compound	symmetry	case	theory	remark	result	experiment
CdHg2Mg3Se2Te4	P1, No. 1	-	r2SCAN	doubtful	direction-averaged hole mass mh (harmonic mean) 0.599 mₑ	-
YPO2S	P3m1	-	RS-DDH	-	computed lowest direct band-gap energy E_dir 3.426 eV	-
CuLa2LiO2S2	P-4m2, No. 115	-0.8% biaxial strain in the (100) plane	HISS	-	computed lowest direct band-gap energy E_dir 3.777 eV	-
Ba2Ga	I4/mcm, No. 140	-	PBEsol	-	density of electronic states g(E) within roughly 0.2 eV on either side of the Fermi level 1.037 states/eV per atom; GH 9.33 GPa; Hill-averaged Young's modulus 24.01 GPa; c11 31.95 GPa; c12 13.68 GPa; c13 10.01 GPa	-
Li2TiF6	P-31m	+1.12% shear strain between [0001] and [1-100]	HSE06	-	computed energy band gap 6.88 eV	-
Lu2O2Te	P-3m1, No. 164	+0.5% biaxial strain in the (10-10) plane	HSE06	-	atomic volume 18.1 A^3/atom	-
Ca5S6Sr	C2/m, No. 12	-	PBEsol	-	atomic volume 23.1 A^3/atom	-
CSi7Sn2	R3m, No. 160	+1.5% biaxial strain in the (0001) plane	PBEsol	-	density of electronic states g(E) within roughly 0.2 eV on either side of the Fermi level 0.112 states/eV per atom; elastic strain energy 4.894 meV per atom; mean biaxial stress (tension positive) 2.520 GPa	-
CsKRb2Mg4Bi4	I4mm	on the lattice of CsKRb2Mg4Sb4	r2SCAN	-	computed energy band gap 1.00 eV	-
CuInS2	P3m1, No. 156	-	PBEsol	without LO-TO splitting	highest phonon wavenumber at q = 0 (without LO–TO splitting) 357 1/cm	CuInS2 (I-42d): highest zone-centre phonon 328 cm⁻¹ (infrared spectroscopy)
orthorhombic SnTi3	-	-	vdW-DF-C09	-	density of electronic states g(E) within roughly 0.2 eV on either side of the Fermi level 0.966 states/eV per atom	-
Ag2Al2Se3Te	C2, No. 5	-	PET-OMAD-S (machine-learned potential)	-	atomic volume 25.5 A^3/atom	-